DFT results

Bi4MgO9 in P2/c, temperature: 300, mass of: Mg, mass: 65.4
functional: Boltzmann equation in r2SCAN, with Mg's mass set to 65.4
mean fractional linewidth ⟨Γ/ω⟩ at T = 300 K from the phonon BTE (r2SCAN, one element assigned a different mass): 10.42 %

β-GaO(OH) in Pmn21
functional: r2SCAN
volume per atom: 7.9 Å³ per atom
measured: GaO(OH) (Pnma): volume 8.22 Å³/atom (293 K, diffraction)

SmNi2As2 in P4/nmm
functional: linear response in r2SCAN
total EPC strength: 0.47

AgCu6VMo5O24 in P1
functional: r2SCAN+U
remark: the magnetic order is undecided
magnetic moment: 0.00 μ_B/atom